Calculated properties

| compound | symmetry | system | theory | remark | result | observed |
|---|---|---|---|---|---|---|
| Sc2MnS | No. 63 | - | DFT (r2SCAN) | - | ρ 4.146 g/cm^3; average nearest-neighbor distance ⟨dNN⟩ 2.489 angstrom; cell parameter a 3.916 angstrom; unit-cell edge length b 20.62 angstrom; cell length c 3.509 angstrom; ⟨d⟩ from the Mn site to its 9 NNs 2.661 angstrom | - |
| Co3Mn2Al2Ni | No. 115 | - | PET-OMat-S (machine-learned potential) | - | single-crystal elastic constant C44 139.7 GPa; Poisson's ratio from the Hill-averaged bulk and shear moduli 0.279; vL (polycrystal) 6.694 km/s; aggregate shear-wave velocity VS 3.707 km/s; Debye temperature (elastic) 541.9 K | - |
| C2H8N2 | No. 14 | - | rVV10 | - | average volume per atom 6.9 Å3/atom | volume = 7.62 Å³/atom (296 K, diffraction) |
| KHF2 | No. 194 | - | hybrid DFT (HSE06) | - | bulk modulus 22 GPa | KHF2 (I4/mcm): bulk modulus = 25.1 GPa (powder) |
| CF4 | Fdd2 | - | vdW-DF2 | - | average volume per atom 12.9 Å3/atom | CF4 (C2/c): volume = 13.32 Å³/atom (diffraction) |
| MnNi2In3 | P4/mmm | at 3 GPa | PBEsol+DMFT | - | largest long-lived d-shell local moment in the paramagnetic state 3.074 μ_B; largest instantaneous d-shell magnetic moment 3.313 μ_B | - |
| A-type Y2O3 | P-3m1 | - | DFT (r2SCAN) | - | average volume per atom 13.5 Å3/atom | Y2O3 (Ia-3): volume = 14.90 Å³/atom (295 K, diffraction) |
| Pd3Sn | No. 225 | - | HSEsol | - | calculated band gap 0.00 eV | - |
| C9H5N | No. 2 | biaxial ε∥ = +1.5%, (001) plane | r2SCAN+D3(BJ) | - | average volume per atom 11.1 Å3/atom | unstrained C9H5N (P-1): volume = 11.28 Å³/atom (120 K, diffraction) |
| ordered CsPbI0.75Cl2.25 | No. 6 | biaxial ε∥ = +3%, (100) plane | DFT (PBEsol) | - | conduction-band effective mass 0.80 m_e | - |
| double perovskite Sr2AlTaO6 | No. 225 | under biaxial strain of +1.5% in the (110) plane, other dimensions fixed | vdW-DF3-opt2 | - | direction-averaged hole mass mh (harmonic mean) 1.169 m_e | - |
| CO2 | No. 136 | initialized in the P41212 phase | HSE06+D3 | doubtful: two programs disagree under rVV10 | cell parameter a 4.345 angstrom | - |
| LaRu2FeO6 | R3 | - | DFT (PBEsol) | doubtful | heat of formation -1.60 eV/atom | - |
| CoPt3Ti3Al | No. 21 | - | DFT (r2SCAN) | - | density of states N(E) averaged over approximately EF ± 0.2 eV 0.652 states/eV per atom | - |
| Ti2Nb2IrCu | No. 123 | lattice fixed to that of Zr2Ti2IrCu | DFT (r2SCAN) | - | density of states N(E) averaged over approximately EF ± 0.2 eV 1.063 states/eV per atom | - |
| LuTaO4 | No. 36 | +2% strain applied along the [001] axis | LAK | - | calculated Eg^dir 4.535 eV | - |